PET-OMat-S (machine-learned potential) predicts that CoY6Br10 (P-1, No. 2) has a V/N of 32.9 Å³/atom. r2SCAN gives ordered Mg0.4Cd0.6Se0.4Te0.6 (Cm, No. 8) a V/N of 31.6 Å³/atom. LDA gives GaTe (R-3m, No. 166) a V/N of 29.3 Å³/atom. Experiment gives GaTe (C2/m) a volume of 29.94 Å³/atom (diffraction). r2SCAN gives Cd3BeTeSe3 (R3m, No. 160) a V/N of 27.0 Å³/atom. PET-OMat-S (machine-learned potential) gives Al4RhNi2 (I4/mmm, No. 139) a V/N of 14.0 Å³/atom. HSE06 gives ordered CsRb0.5KLi0.5Bi (R3m, No. 160) a V/N of 43.9 Å³/atom. MACE-MPA-0 (machine-learned potential) predicts that ScMoO2 (R-3m) has a V/N of 14.4 Å³/atom. PBEsol predicts that Al2NiPtCo2 (P4mm, No. 99) has a V/N of 11.8 Å³/atom.